Crystal	Symmetry	observed	Functional	E_form [eV per atom]
rhombohedral Ni3Be2Si2	R-3m	-	DFT (PBEsol)	-0.5
rhombohedral LiZrS2	R-3m	-	r²SCAN+rVV10	-1.8
monoclinic KZnInTe3	Cc	-	DFT (r2SCAN)	-0.7
RbSbO2	C2/c	-	hybrid DFT (HSE06)	-1.5
rhombohedral Y2BP7O22	R3c	-	DFT (r2SCAN)	-2.7
MgAl2	I4/mmm	-	DFT (r2SCAN)	0.0
trigonal In2PSBr	P3m1	-	r²SCAN+rVV10	-0.6
rhombohedral LuYBr3Cl3	R3	-	r²SCAN+rVV10	-2.4
hexagonal Mg2HfB6	P6/mmm	-	r²SCAN+rVV10	-0.5
monoclinic ordered Sn0.5Ge0.5F2	P2_1	-	r²SCAN+rVV10	-2.3
orthorhombic NaSrSb	Pnma	-	r²SCAN+rVV10	-1.0
orthorhombic bismuth thioiodide	Pmmn	BiSI (Pnma): formation enthalpy -121.7 kJ/mol (powder, 298 K, EMF of concentration cells)	r²SCAN+rVV10	-0.5
AcBeSnH	P3m1	-	DFT (r2SCAN)	-0.6
trigonal Ca3AgAl5	P-3m1	-	DFT (PBEsol)	-0.3
orthorhombic Ba2ZnGeSi2	Imm2	-	r²SCAN+rVV10	-0.5
tetragonal Mg2Rh4PdB2As	P4/mbm	-	DFT (r2SCAN)	-0.6